Simulation summary

Ni9Pt2Mn (#123) by PBE → net magnetic moment 0.8 μB per atom
chalcopyrite copper aluminum diselenide by PBE → volume 22 Å³ per atom [lab value: volume = 21.54 Å³/atom (diffraction)]
SnPbHf2O6 (#38), ε_biax = +2% in the (010) plane, all other strains zero by r²SCAN (remark: doubtful) → energy relative to the unstrained cell 10.35 meV/atom
C (carbon) (#227), +2% (001) biaxial strain by CHGNet 0.3.0 (machine-learned potential) → volume 6 Å³ per atom [lab value: unstrained C (Fd-3m): volume = 5.67 Å³/atom (293 K, diffraction)]
NbCo2NiSi2 (#31) by PBE → volume 12 Å³ per atom
YMn6Sn6 (Y166) (#191), -1.2% uniaxial deformation along [0001] by SCAN → density of states within about 0.4 eV of the Fermi level 0.714 states/eV per atom, spin polarisation near the Fermi level -34.00 %, largest spin moment on one atom 3.139 μB [lab value: unstrained YMn6Sn6 (P6/mmm): ordered moment = 2.15 μB (for Mn, roughly, at 2 K, by neutron diffraction)]
GeSb2Te4 (GST124) (#166), +2.4% (0001) biaxial strain by PBEsol → strain normal to the (0001) plane -3.364 %
Sr3Hf2TiO9 (#123) by PBEsol → volume 13 Å³ per atom
MgSiNSb (P3m1), +2% uniaxial strain along [0001], other dimensions held by RPBE → energy relative to the unstrained cell 2.136 meV/atom, uniaxial stress, positive in tension 1.597 GPa
WMo (Ama2), +2.4% uniaxial strain along [010] by r²SCAN → lattice constant a 5.019 Å, lattice constant b 7.318 Å, lattice constant c 7.055 Å, density 14.34 g/cm³, mean distance to the nearest neighbour 2.594 Å, shortest distance from W to its first shell of neighbours 2.539 Å
HfNbO4 (#12) by PBE → lowest optical phonon at the zone centre (negative if imaginary) -30.53 cm⁻¹
1T-titanium diselenide (#164) by LDA → volume 20 Å³ per atom [lab value: volume = 21.60 Å³/atom (diffraction)]